DFT results

compound; space group; system; measured; functional; remark; result
NiSnN2; No. 156; -; -; GGA-PBE; -; V/N 13 Å^3/atom
Ge3SiO8; P2/m; +2.4% biaxial strain in the (010) plane; -; PBE+D3(BJ); -; calculated Eg^dir 1.920 eV
TlGeI3; No. 160; under uniaxial strain of +1.6% in the [0001] direction; -; r²SCAN; -; "hole effective mass mh* harmonically averaged over directions 0.221 m0; strain energy Es 0.168 meV per atom; longitudinal stress in uniaxial tension (+) or compression (−) 0.129 GPa"
ordered Hf0.5Ti0.5Fe2; No. 164; -; -; GGA-PBE; -; calculated band gap on the k-point mesh, which may exceed the true gap (0 if below 0.1 eV) 0.00 eV
HfSiC2; P63mc; +3% uniaxial strain along [11-20]; -; GGA-PBEsol; -; ⟨ε⊥⟩ -0.893 %
AlTaO4; No. 36; under biaxial strain of -0.75% in the (001) plane; unstrained AlTaO4 (C2/m): volume 11.73 Å³/atom (diffraction); GGA-PBEsol; -; V/N 12 Å^3/atom
LiC; No. 71; (001) plane strained biaxially by +2%, remaining dimensions unchanged; unstrained LiC (Immm): highest zone-centre phonon 1872 cm⁻¹ (powder, Raman at room temperature); GGA-PBE; without LO-TO splitting; maximum zone-center phonon frequency (no LO-TO splitting) 1868 cm^-1
Ba2CaTeO6; I4/m; -; -; MACE-MPA-0 (machine-learned potential); doubtful; V/N 15 Å^3/atom
tetragonal SrZrO3; No. 140; -3% [110] uniaxial strain, lateral dimensions fixed; -; GGA-PBE; doubtful; hole effective mass mh* harmonically averaged over directions 0.773 m0
AgCu4PdSn2; No. 160; -; -; PET-OMat-S (machine-learned potential); without LO-TO splitting; maximum zone-center phonon frequency (no LO-TO splitting) 170 cm^-1
Bi2S3; -; nanosheet; -; PBE+D4; -; conduction band minimum below the vacuum level 5.3 eV
B3Al3P5As; Pmm2; -; -; MACE-MPA-0 (machine-learned potential); -; lowest optical-branch frequency at the BZ center (negative for an imaginary mode) 76.18 cm^-1